Simulation summary

Crystal; Space group; System; Theory; Remark; Highest optical phonon frequency at Γ [cm-1]; lab value
Ag₂NiSn; Fm3̄m; -; PET-OMat-S (machine-learned potential); without LO-TO splitting; 151; -
HfSiTe; P4/nmm; -; rev-vdW-DF2; without LO-TO splitting; 323; -
rock-salt AgCl; Fm-3m; -; PBE+D3(BJ); without LO-TO splitting; 116; highest zone-centre phonon 105 cm⁻¹ (290 K, far-infrared reflection)
zincblende BP; F4̄3m; -4.5% [111] uniaxial strain; PBEsol; without LO-TO splitting; 870; unstrained BP (zinc blende, F-43m): highest zone-centre phonon 794 cm⁻¹ (300 K, Raman scattering)
CdHgS₂; P4̄m2; under biaxial strain of -2.25% in the (001) plane; PBEsol; without LO-TO splitting; 288; -
Mn₂NiGaN; P4/mmm; -; SevenNet-l3i5 (machine-learned potential); without LO-TO splitting; 500; -
AuCuSnBi; P3m1; under biaxial strain of -2% in the (112̄0) plane; SevenNet-l3i5 (machine-learned potential); without LO-TO splitting; 168; -
Sn₃Si₅; P4̄3m; -1.2% [111] uniaxial strain; MACE-MPA-0 (machine-learned potential); without LO-TO splitting; 372; -
WCrB₈; C2/m; -; MACE-MPA-0 (machine-learned potential); without LO-TO splitting; 856; -
Bi₂O₂Se; I4/mmm; -4.5% strain along [001], no Poisson relaxation; PET-OMAD-S (machine-learned potential); without LO-TO splitting; 424; -
Th₂Sn; I4/mcm; cell parameters taken from Th₂Ge; PBEsol; without LO-TO splitting; 202; -
CSi5N8; R-3m; -; MACE-MPA-0 (machine-learned potential); without LO-TO splitting; 934; -